| crystal | symmetry | case | method | cell volume per atom [Å³/atom] | measured |
|---|---|---|---|---|---|
| ordered Mg0.375Cd0.625O | Pm, No. 6 | - | SevenNet-0 (machine-learned potential) | 15.1 | - |
| Cs2HfCl6 (cesium hafnium chloride) | Fm-3m, No. 225 | - | GGA-PBEsol | 30.6 | - |
| ordered In0.4Ga0.6P0.4As0.6 | Imm2, No. 44 | P = 4 GPa | PET-OMat-S (machine-learned potential) | 23.4 | - |
| Cd3S2Se | I-4m2, No. 119 | - | DFT-LDA | 25.1 | - |
| FeSi (iron silicide) | P6/mmm, No. 191 | - | DFT-LDA | 12.4 | - |
| MgO (magnesium oxide) | F-43m, No. 216 | - | rigid-ion Morse (force field) | 12.1 | MgO (Fm-3m): volume = 9.34 Å³/atom (diffraction) |
| kotoite (Mg3B2O6) | - | (010)-plane biaxial strain: -1.5% | GGA-PBEsol | 9.1 | unstrained Mg3B2O6 (Pnnm): volume = 9.29 Å³/atom (diffraction) |
| CaY6Li | P-6m2 | - | GGA-PBE | 32.3 | - |
| Pb6S5Se | C2/m, No. 12 | P = 1 GPa | PET-OMat-S (machine-learned potential) | 27.0 | - |
| NaLi2CuTiSe4 | P-42m, No. 111 | - | GGA-PBE | 25.3 | - |
| InS (indium sulfide) | C2/m, No. 12 | - | PBE+D3(BJ) | 22.9 | InS (Pnnm): volume = 23.29 Å³/atom (diffraction) |
| zinc-blende AlP | F-43m | - | TPSS | 20.7 | - |